Calculations on Al₃Pd₄Ge (R3) with DFT (PBEsol) yield a cell parameter a of 6.906 Å and a c-axis lattice parameter of 8.387 Å.
With r2SCAN meta-GGA, we obtain for La substituting for Zr (La_{Zr}) in TiZr₂HfO₈ (Cmmm) (doped with 25% lanthanum) a cell parameter a of 6.799 Å, a b-axis lattice constant of 6.886 Å, a c-axis lattice parameter of 6.512 Å, an average distance from the dopant site to its 6 nearest neighbors of 2.332 Å and a relative change in volume per atom of 4.631 %.
With PBE+D3(BJ), we obtain for Ge substituting for Bi (Ge_{Bi}) in demicheleite-(Cl) (bismuth sulfide chloride) (site fraction 1/8) a cell parameter a of 7.794 Å, a b-axis lattice constant of 3.964 Å, a c-axis lattice parameter of 9.731 Å, an average distance from the dopant site to its 5 nearest neighbors of 2.675 Å and a relative change in volume per atom of -0.778 %.
Calculations on AlGaO₃ (R3m) with DFT (PBEsol) yield a cell parameter a of 3.076 Å, a c-axis lattice parameter of 17.54 Å, a ρ_calc of 5.013 g/cm³, a nearest-neighbor distance averaged over all atoms of 1.888 Å and a smallest interatomic separation of 1.776 Å.
Calculations on Pd substituting for Ir (Pd_{Ir}) in Ga₂IrLi (I4/mmm) (doped with 12.5% palladium and biaxially strained by +1.5% in the (001) plane) with DFT (PBEsol) yield a cell parameter a of 4.330 Å, a c-axis lattice parameter of 5.914 Å, an average distance from the dopant site to its 14 nearest neighbors of 2.811 Å and a relative change in volume per atom of 0.352 %.
Calculations on Sc substituting for W (Sc_{W}) (next to 6 Se) in WSeTe (P-6m2) (site fraction 1/8) with rev-vdW-DF2 yield a cell parameter a of 3.474 Å, a c-axis lattice parameter of 13.39 Å, an average distance from the dopant site to its 6 nearest neighbors of 2.655 Å and a relative change in volume per atom of 1.745 %.
Calculations on MoSeTe (Pmn2₁) with r2SCAN+D3(BJ) yield a cell parameter a of 3.375 Å, a b-axis lattice constant of 6.114 Å, a c-axis lattice parameter of 13.95 Å, a ρ_calc of 6.980 g/cm³, a nearest-neighbor distance averaged over all atoms of 2.602 Å and an avg. interlayer spacing of 6.975 Å.
Calculations on As substituting for N (As_{N}) (next to 6 Hf) in AlTi₂Hf₂N₃ (P6₃/mmc) (doped with 5.56% arsenic) with r2SCAN meta-GGA yield a cell parameter a of 3.134 Å, a c-axis lattice parameter of 24.15 Å, an average distance from the dopant site to its 6 nearest neighbors of 2.479 Å and a relative change in volume per atom of 2.896 %.
Calculations on BiSbSe₃ (Pnma) with DFT (PBE) yield a cell parameter a of 12.76 Å, a b-axis lattice constant of 4.099 Å, a c-axis lattice parameter of 11.59 Å, a ρ_calc of 6.219 g/cm³, a nearest-neighbor distance averaged over all atoms of 2.731 Å and a smallest interatomic separation of 2.621 Å.
Calculations on CDP (P2₁) with r2SCAN meta-GGA yield a cell parameter a of 4.920 Å, a b-axis lattice constant of 6.310 Å, a c-axis lattice parameter of 7.915 Å and a lattice angle β of the conventional cell of 107.1 degrees. When it is measured, a = 7.904, b = 6.316, c = 4.895 Å (on the paper's own axes).
With DFT-LDA, we obtain for Si2GeSn (Pmma) a cell parameter a of 4.000 Å, a b-axis lattice constant of 4.050 Å, a c-axis lattice parameter of 11.50 Å, a ρ_calc of 4.413 g/cm³, a nearest-neighbor distance averaged over all atoms of 2.436 Å and a smallest separation between two non-hydrogen atoms of 2.382 Å.
With DFT (PBE), we obtain for Fe substituting for Al (Fe_{Al}) in Al₄CuPt (I422) (site fraction 1/16) a cell parameter a of 6.108 Å, a c-axis lattice parameter of 4.985 Å, an average distance from the dopant site to its 15 nearest neighbors of 2.949 Å and a relative change in volume per atom of -1.077 %.
Calculations on Bi substituting for Se (Bi_{Se}) in Mo₂S₃Se (P-3m1) (site fraction 1/6) with r2SCAN+D3(BJ) yield a cell parameter a of 3.200 Å, a c-axis lattice parameter of 25.28 Å, an average distance from the dopant site to its 3 nearest neighbors of 2.888 Å and a relative change in volume per atom of 1.078 %.
With DFT (PBEsol), we obtain for Ag substituting for Mg (Ag_{Mg}) in Zn₂MgO₃ (P31m) (site fraction 1/6) a cell parameter a of 5.644 Å, a c-axis lattice parameter of 5.234 Å, an average distance from the dopant site to its 4 nearest neighbors of 2.201 Å and a relative change in volume per atom of 1.502 %.
With DFT (PBE), we obtain for a C substitutional (C_{Si}) in silicon (site fraction 1/54) a cell parameter a of 5.430 Å, an average distance from the dopant site to its 4 nearest neighbors of 2.042 Å and a relative change in volume per atom of -2.180 %.
Calculations on ditantalum nitride (P-31m) with DFT (PBEsol) yield a cell parameter a of 5.261 Å, a c-axis lattice parameter of 4.917 Å, a ρ_calc of 15.89 g/cm³, a nearest-neighbor distance averaged over all atoms of 2.137 Å and an average distance from N to its 6 nearest neighbors of 2.144 Å. Measurements on it find a = 5.255, c = 4.919 Å (trigonal). Measurements on Ta2N (hexagonal, P63/mmc) find a density of 15600 kg/m³, or 15.6 g/cm³.
With DFT (PBE), we obtain for Lu substituting for Y (Lu_{Y}) in Zn₅Y (P6/mmm) (doped with 25% lutetium) a cell parameter a of 5.308 Å, a c-axis lattice parameter of 4.191 Å, an average distance from the dopant site to its 18 nearest neighbors of 3.267 Å and a relative change in volume per atom of -0.624 %.
With DFT (PBE), we obtain for Zr₂Hf₂Si₄Se₃S (Cm) a cell parameter a of 7.221 Å, a b-axis lattice constant of 7.221 Å and a c-axis lattice parameter of 9.081 Å.
Calculations on Mn substituting for Fe (Mn_{Fe}) in B2 iron rhodium (doped with 6.25% manganese) with DFT (PBE) yield a cell parameter a of 3.016 Å, an average distance from the dopant site to its 8 nearest neighbors of 2.635 Å and a relative change in volume per atom of 0.407 %.
With r2SCAN meta-GGA, we obtain for B substituting for Si (site 2 of 8) in SnGe3Si8 (P1) (1 in 16) a cell parameter a of 3.861 Å, a b-axis lattice constant of 6.464 Å, a c-axis lattice parameter of 10.29 Å, an average distance from the dopant site to its 4 nearest neighbors of 2.118 Å and a relative change in volume per atom of -3.565 %.
With DFT (PBE), we obtain for In substituting for Zn (In_{Zn}) (next to 4 S) in ZnCdSSe (P3m1) (doped with 25% indium) a cell parameter a of 4.175 Å, a c-axis lattice parameter of 13.88 Å, an average distance from the dopant site to its 4 nearest neighbors of 2.657 Å and a relative change in volume per atom of 5.499 %.
With r2SCAN meta-GGA, we obtain for W substituting for Nb (W_{Nb}) (site 1 of 2) in NbSiC₂ (P3m1) (site fraction 1/8) a cell parameter a of 3.208 Å, a c-axis lattice parameter of 10.95 Å, an average distance from the dopant site to its 4 nearest neighbors of 2.022 Å and a relative change in volume per atom of -0.730 %.
With DFT (PBEsol), we obtain for vanadium substituting for Ti in rhombohedral BTO (+1% biaxial strain in the (0001) plane, 1/7 doping) a cell parameter a of 5.706 Å, a c-axis lattice parameter of 6.890 Å, an average distance from the dopant site to its 3 nearest neighbors of 1.857 Å and a relative change in volume per atom of -0.473 %.
With DFT (PBEsol), we obtain for a sheet of PtSSe a cell parameter a of 3.614 Å, a nearest-neighbor distance averaged over all atoms of 2.426 Å, an out-of-plane distance between the outermost atoms of 2.520 Å and an average distance from Se to its 3 nearest neighbors of 2.473 Å.
With DFT (PBE), we obtain for Al₇PAs₆ (Cm) a cell parameter a of 6.982 Å, a b-axis lattice constant of 28.23 Å and a c-axis lattice parameter of 4.030 Å.
Calculations on PtIrTi₂Si₄ (Pm) with DFT (PBEsol) yield a cell parameter a of 4.648 Å, a b-axis lattice constant of 3.810 Å and a c-axis lattice parameter of 6.408 Å.
Calculations on W substituting for Ti (W_{Ti}) in anti-CdI2-type dititanium oxide (doped with 5.56% tungsten) with DFT (PBE) yield a cell parameter a of 2.975 Å, a c-axis lattice parameter of 4.821 Å, an average distance from the dopant site to its 3 nearest neighbors of 2.242 Å and a relative change in volume per atom of -0.020 %.
With r2SCAN meta-GGA, we obtain for F substituting for O (F_{O}) in ferroelectric sodium nitrite (site fraction 1/16) a cell parameter a of 3.466 Å, a b-axis lattice constant of 5.398 Å, a c-axis lattice parameter of 5.516 Å, an average distance from the dopant atom to the nearest neighboring atom of 1.947 Å and a relative change in volume per atom of 0.786 %.
Calculations on tetragonal AuCsBr₃ with DFT (PBE) yield a cell parameter a of 7.943 Å, a c-axis lattice parameter of 11.80 Å, a ρ_calc of 5.082 g/cm³, a nearest-neighbor distance averaged over all atoms of 2.788 Å and a smallest interatomic separation of 2.449 Å. In experiments on it, a = 7.759, c = 11.308 Å (tetragonal distorted perovskite, powder X-ray diffraction).
With DFT (PBEsol), we obtain for GaSc₅N₆ (C2/m) a cell parameter a of 16.21 Å, a b-axis lattice constant of 3.137 Å, a c-axis lattice parameter of 5.454 Å, a ρ_calc of 4.790 g/cm³, a nearest-neighbor distance averaged over all atoms of 2.198 Å and a lattice angle β of the conventional cell of 108.9 degrees.
With DFT (PBEsol), we obtain for Pd substituting for Pt in orthorhombic PtSi (Pnma) (1 in 16) a cell parameter a of 5.559 Å, a b-axis lattice constant of 3.613 Å, a c-axis lattice parameter of 5.920 Å, an average distance from the dopant site to its 10 nearest neighbors of 2.655 Å and a relative change in volume per atom of -0.141 %.
With DFT (PBEsol), we obtain for Ti substituting for Sn (Ti_{Sn}) in SnSiO₄ (P-42₁m) (site fraction 1/4) a cell parameter a of 4.451 Å, a c-axis lattice parameter of 5.879 Å, an average distance from the dopant site to its 6 nearest neighbors of 1.963 Å and a relative change in volume per atom of -2.017 %.